{"formula": "Au2S", "sg": "Pn-3m", "case": "at 2 GPa", "xc": "DFT-PBE", "hole mass (harmonic mean over directions) [m_e]": 0.482}
{"formula": "Pd", "sg": "Fm3̄m", "case": "P = 2 GPa", "xc": "DFT-PBEsol", "electron-phonon coupling constant λ": 0.337, "electrons' mean free path at 300 K [nm]": 7.802}
{"formula": "zinc-blende BN", "case": "P = 16 GPa", "xc": "PW91", "volume [Å³ per atom]": 5.7, "experiment": "BN (F-43m) at ambient pressure: volume = 5.91 Å³/atom (diffraction)"}
{"formula": "rock-salt BaSe", "sg": "Fm-3m", "case": "-1% uniaxial strain along [110]", "xc": "GW (G₀W₀@PBE)", "theoretical smallest direct gap [eV]": 3.281, "experiment": "unstrained BaSe (NaCl type, Fm-3m): smallest direct gap = 3.66 eV (single crystal, 2 K, direct gap at X point)"}
{"formula": "CrB-type TaB", "xc": "DFT-PBEsol", "volume [Å³ per atom]": 11.1, "experiment": "volume = 11.21 Å³/atom (diffraction)"}
{"formula": "rutile HfO2", "sg": "P42/mnm", "xc": "DFT-PBE", "volume [Å³ per atom]": 12.7, "experiment": "HfO2 (P21/c): volume = 11.53 Å³/atom (diffraction)"}
{"formula": "HfNiGe", "sg": "F4̄3m", "xc": "DFT-PBEsol", "lattice constant a [Å]": 5.783, "density [g/cm³]": 10.64, "mean distance to the nearest neighbour [Å]": 2.504, "mean distance from Ge to its 4 nearest neighbours [Å]": 2.504}
{"formula": "rock-salt PbSe", "sg": "Fm-3m", "xc": "DFT-r2SCAN", "volume [Å³ per atom]": 29.4, "experiment": "volume = 28.67 Å³/atom (298 K, diffraction)"}
{"formula": "marcasite-type RuAs₂", "sg": "Pnnm", "case": "ε_biax = +2% in the (001) plane", "xc": "DFT-PBEsol", "remark": "without LO-TO splitting", "highest zone-center phonon frequency [cm⁻¹]": 287}
{"formula": "ordered ZnS₀.₅Te₀.₅", "sg": "P4̄m2", "xc": "DFT-PBEsol", "hole mass (harmonic mean over directions) [m_e]": 0.228, "shear modulus (Hill average) [GPa]": 27.72, "Young's modulus (Hill average) [GPa]": 72.41, "elastic constant C11 [GPa]": 108.8, "elastic constant C12 [GPa]": 29.40}
{"formula": "3C-SiC", "sg": "F4̄3m", "case": "+2.4% strain along the [110] axis, no transverse cell relaxation", "xc": "EDIP (force field)", "energy relative to the unstrained cell [meV/atom]": 7.906, "uniaxial stress, positive in tension [GPa]": 9.991}
{"formula": "ZnSiN₂", "sg": "P3m1", "case": "ε_biax = +1% in the (0001) plane", "xc": "DFT-PBEsol", "mean electron effective mass [electron masses]": 0.23}
{"formula": "chalcopyrite-type LiPN₂", "xc": "AM05", "volume [Å³ per atom]": 9.3, "experiment": "volume = 9.31 Å³/atom (diffraction)"}
{"formula": "tetragonal PtS", "case": "+1% strain along the [001] axis, no transverse cell relaxation", "xc": "GLLB-SC", "theoretical smallest direct gap [eV]": 1.200, "experiment": "unstrained PtS (tetragonal, B17, P42/mmc): optical gap = 0.8 eV (polycrystal)"}
{"formula": "Pt", "sg": "Fm-3m", "xc": "DFT-PBE", "elastic constant C44 [GPa]": 63.99, "Drude plasma energy (mean over directions) [eV]": 8.488, "resistivity times mean free path, ρλ (mean over directions) [10⁻¹⁶ Ω m²]": 3.587, "Poisson's ratio (Hill average)": 0.398, "longitudinal speed of sound in a polycrystal [km/s]": 3.950, "transverse speed of sound in a polycrystal [km/s]": 1.629, "experiment": "C44 = 76.5 GPa (single crystal, 300 K), plasma energy = 5.1 eV, Poisson's ratio = 0.38 (fcc, commercial purity), longitudinal speed of sound = 4.08 km/s (polycrystal), transverse speed of sound = 1730 m/s (293 K)"}
{"formula": "TiSiC₂", "sg": "P4̄m2", "case": "ε_biax = -2% in the (110) plane", "xc": "DFT-HSE06", "theoretical smallest direct gap [eV]": 0.992}
{"formula": "D022 TaNi₃", "sg": "I4/mmm", "xc": "DFT-PBEsol", "volume [Å³ per atom]": 11.9, "experiment": "volume = 12.26 Å³/atom (diffraction)"}
{"formula": "AlB2-type NbB₂", "sg": "P6/mmm", "xc": "DFT-PBE", "density of states within about 0.2 eV of the Fermi level [states/eV per atom]": 0.355, "mean Fermi velocity [10⁵ m/s]": 8.007}
{"formula": "NbGeSb", "sg": "P4/nmm", "xc": "DFT-r2SCAN", "volume [Å³ per atom]": 19.1}
{"formula": "Pt₂CuAl", "sg": "P4/mmm", "xc": "DFT-PBEsol", "lattice constant a [Å]": 3.940, "lattice constant c [Å]": 3.496, "density [g/cm³]": 14.71, "mean distance to the nearest neighbour [Å]": 2.634}
{"formula": "Nb₃MoN₄", "sg": "P6̄m2", "xc": "DFT-PBE", "density of states within about 0.2 eV of the Fermi level [states/eV per atom]": 0.276}
{"formula": "BGaAl₂N₄", "sg": "I4̄", "xc": "DFT-PBEsol", "static dielectric constant": 9.6}
{"formula": "L12 LaPd₃", "xc": "DFT-PBEsol", "resistivity at 300 K [μΩ cm]": 7.0}
{"formula": "rhombohedral Al4C3", "sg": "R-3m", "case": "-0.5% biaxial strain in the (0001) plane", "xc": "DFT-PBEsol", "strain normal to the (0001) plane [%]": 0.148}